DFT results

* Pb(AsF6)F3(010) surface in C2/c: r2SCAN+rVV10 semi-local DFT ionization potential (IP) 10.89 eV, depth of the conduction band minimum below the vacuum level in semilocal DFT 9.65 eV
* CoSi2 on Si, type B, 1/3 B in plane 1, doped to 2.5 × 10²⁰ cm⁻³: DFT-PBEsol interfacial separation energy 3.05 J/m², depth of the Fermi level EF inside the slab's energy bands 0.017 eV
* LaLuSe3 in Cmcm: hybrid DFT (HSE06) calculated minimum direct band gap 1.68 eV
* TbBe2Si2(103) surface in I4/mmm: DFT (r2SCAN) specific surface energy 0.79 J/m²
* CuAl2-type iron digermanide: DFT (r2SCAN) largest atomic magnetic moment 2.08 Bohr magnetons, Js 0.00 T, magnitude of the spin polarisation P at the Fermi energy 0.0 %, E(lowest non-FM order) − E(FM) -68 meV per magnetic atom [experimental value: ordered moment 1.2 μB (for Fe)]
* Cd3ZnTe4 in P-43m: r2SCAN+rVV10 V/N 34.2 Å³/atom
* F–Si–(μ-O)–Si(NH)(O)–OCH3 surface dimer: VASP (PBE, initial state) N 1s binding energy shift -0.49 eV, Si 2p binding energy shift of the right atom 1.21 eV
* Li2Ca2O3 in Immm: DFT (r2SCAN) net spin moment 0.00 Bohr magnetons per atom
* SiO2: α-quartz with 1 F, 1 N and 3 H added, in charge state −1, structure 539f37: our DFT code (PBEsol) E_rel (start = 0) -0.93 eV
* TlPb2Cl4F3 in C2/m, (001) surface: r2SCAN+rVV10 ionization energy 7.95 eV
* Hf2Tl in P4/nmm, (001) surface: r2SCAN+rVV10 specific surface energy 0.73 J/m²
* SrAgAs(10-12) surface in P63/mmc: DFT-PBE specific surface energy 0.62 J/m²
* Li2PdAu in Fm-3m: DFT (r2SCAN) E_f -0.49 eV per atom
* ThOCl2 in R3m: r2SCAN+rVV10 V/N 22.7 Å³/atom
* TlTi6S8 in P-3: DFT (r2SCAN) E_f -1.57 eV per atom
* Si: silicon with 2 Sn added and 3 Si removed, structure 56a57e: our DFT code (PBEsol) E_rel (start = 0) -0.41 eV
* gold deposited at 0.5 monolayers per second on the (100) surface of palladium held at 320 K and −2% strain: DFT-PBE terrace migration barrier 0.553 eV, step-down diffusion barrier 0.483 eV
* CaZnP2O7 in C2: DFT (r2SCAN) D_calc 3.62 g/cm3, E_coh 5.32 eV per atom
* gallia in P-3m1: r2SCAN+rVV10 E_f -1.97 eV per atom [experimental value: Ga2O3 (β, C2/m): formation enthalpy -260.3 kcal/mol (298 K)]
* CaTaAs2F13 in P1: hybrid DFT (HSE06) calculated minimum direct band gap 5.36 eV
* Tl2CuCoCl6 in C2/m: r2SCAN+rVV10 D_calc 5.40 g/cm3, E_coh 3.21 eV per atom
* NaLuTe2 in Fd-3m: DFT (r2SCAN) D_calc 6.19 g/cm3, E_compound − E_competing phases 7 meV atom⁻¹, E_coh 3.98 eV per atom
* NaLa8H8S6 in R-3m, (0001) surface: DFT (r2SCAN) vacuum work function 1.93 eV
* CaLaPdGa in Amm2: DFT (r2SCAN) D_calc 5.69 g/cm3, E_compound − E_competing phases 47 meV atom⁻¹, E_coh 3.91 eV per atom, total DOS at the Fermi energy 0.77 per eV per atom
* Y5Sn3(0001) surface in P63/mcm: DFT (r2SCAN) vacuum work function 2.60 eV
* TiPt2Au(001) surface in P4/nmm: DFT (r2SCAN) specific surface energy 1.62 J/m²
* Na4MgGe2Se6 in C2, neutral missing germanium atom, Ge-rich: r2SCAN+rVV10 E_form 2.90 eV
* LaBe3N3 in Pm-3n: hybrid DFT (HSE06) calculated band gap 2.69 eV
* CsInBr2(010) surface in Cmcm: r2SCAN+rVV10 specific surface energy 0.14 J/m²
* CaCuN in P42/mmc: DFT (r2SCAN) V/N 15.1 Å³/atom
* niobium diarsenide(10-1) surface in C2/m: DFT (r2SCAN) vacuum work function 5.11 eV
* LiPaO3 in Immm, (010) surface: r2SCAN+rVV10 (remark: perhaps lowered by a distortion) specific surface energy 0.73 J/m²